SrMg2Cu2 in I4/mmm, #139 | optB88-vdW | volume per atom 22 A^3/atom
Sr2GaSi3 in Pmm2, #25 | r2SCAN+SOC | volume per atom 23 A^3/atom
In3NAs2 in P3m1, #156, uniaxially strained by -1.5% along [0001] | SevenNet-0 (machine-learned potential) | volume per atom 24 A^3/atom
Rh3AsP in I212121, +1.6% biaxial strain in the (100) plane | BEEF-vdW | volume per atom 15 A^3/atom
ordered HgSe0.8Te0.2 in R3m, #160 | PET-OMat-S (machine-learned potential) | volume per atom 32 A^3/atom
MgCd3Zn3Te7 in R3m | r2SCAN | volume per atom 32 A^3/atom
Pd7In in I4/mmm, #139, uniaxially strained by +1% along [100] | GFN1-xTB (tight binding) | volume per atom 16 A^3/atom
PtRh3 in Cmmm, #65 | r2SCAN | volume per atom 14 A^3/atom
HgSO4 in Pmn2_1, #31 | PBEsol | volume per atom 13 A^3/atom [measured: volume 12.65 Å³/atom (diffraction)]
ordered Cs0.5Rb1.5FeO2 in Amm2, #38 | HSE06 | volume per atom 25 A^3/atom
cubic Y2O3 | r2SCAN | volume per atom 15 A^3/atom [measured: volume 14.81 Å³/atom (diffraction)]
KLi2F3 in Immm, #71 | PBEsol | volume per atom 11 A^3/atom
Ba2WO5 in Pnma, #62 | PET-MAD-S 1.6 (machine-learned potential) | volume per atom 15 A^3/atom
HfNiSi in I4/mmm | MACE-MPA-0 (machine-learned potential) | volume per atom 15 A^3/atom
InSbO2 in P63/mmc | PBEsol | volume per atom 16 A^3/atom
SnPtS2Te2 in P2/m, #10, uniaxially strained by -2.4% along [100] | optB88-vdW | volume per atom 26 A^3/atom
Ge-I | LDA | volume per atom 23 A^3/atom [measured: volume 22.64 Å³/atom (298 K, diffraction)]
LaRuSi3 in I4mm | PET-OMat-S (machine-learned potential) | volume per atom 18 A^3/atom
MgSeO4 in Cmcm | r2SCAN+D3(BJ) | volume per atom 12 A^3/atom
PtPd3 in P-6m2, #187 | PBEsol | volume per atom 15 A^3/atom
BaHgSe2 in Amm2, +1% uniaxial strain along [100] | r2SCAN | volume per atom 32 A^3/atom [measured: unstrained BaHgSe2 (Pmc21): volume 30.76 Å³/atom (153 K, diffraction)]
C40 CrSi2 in P6_222, #180, pressure: 10 GPa | LAK | volume per atom 11 A^3/atom [measured: CrSi2 (P6422) at ambient pressure: volume 12.02 Å³/atom (diffraction)]
BaCa4Mg in P4/mmm, #123 | r2SCAN | volume per atom 43 A^3/atom
TiNb2WN4 in P3m1, #156 | r2SCAN+SOC | volume per atom 10 A^3/atom
ordered MgS0.5Se0.5 in P-4m2, #115, +1.5% (100) biaxial strain | rSCAN | volume per atom 25 A^3/atom
GaAlAsSb in P3m1, at 6 GPa | PET-OMAD-S (machine-learned potential) | volume per atom 23 A^3/atom
Li2TiN2 in P-3m1, #164, uniaxially strained by +1.2% along [1-100] | PET-MAD-S 1.6+D3(BJ) (machine-learned potential) | volume per atom 9 A^3/atom
BaPt2As in I-42d, #122 | LDA | volume per atom 26 A^3/atom
Zn7Se5Te2 in R3m | PET-OMat-S+D3(BJ) (machine-learned potential) | volume per atom 24 A^3/atom
LaNi3Cu2 in P6/mmm, +1.2% biaxial strain in the (0001) plane | optB88-vdW | volume per atom 15 A^3/atom
Rb3AuCl2 in I4/mmm, #139 | PET-OMat-S (machine-learned potential) | volume per atom 40 A^3/atom
RbNa2As in Fm-3m, #225 | PBEsol | volume per atom 26 A^3/atom